CrPtPd6 (P4/mmm) was studied in PET-OMat-S (machine-learned potential), where its energy of formation equals -0.06 eV/atom.

Within DD-PBE0+SOC, C15Bi2O15W3 (P-1) (at 1 GPa) is found to have a theoretical band gap of 2.80 eV.

Within AM05, TaNi7 (I4/mmm) (on the lattice of TaPd7) is found to have a net moment of 0.18 μB/atom.

Within HSEsol, SrCuGe (P63/mmc) is found to have a theoretical band gap of 0.00 eV.

C6H6F8O6 (C2/c) (at 1 GPa) was studied in rVV10, where its volume equals 9.6 Å³/atom. Measurements on C6H6F8O6 (C2/c) at ambient pressure find a volume of 11.06 Å³/atom (293 K, diffraction).

Hf2CrRh (P4/mmm) was studied in r²SCAN+SOC, where its net moment equals 0.24 μB/atom.

Within SevenNet-0 (machine-learned potential), TaCr2Co5 (Cmmm) is found to have a bulk modulus of 195 GPa.

Within r²SCAN, ordered InP0.2As0.8 (R-3m) is found to have an energy of formation of -0.14 eV/atom.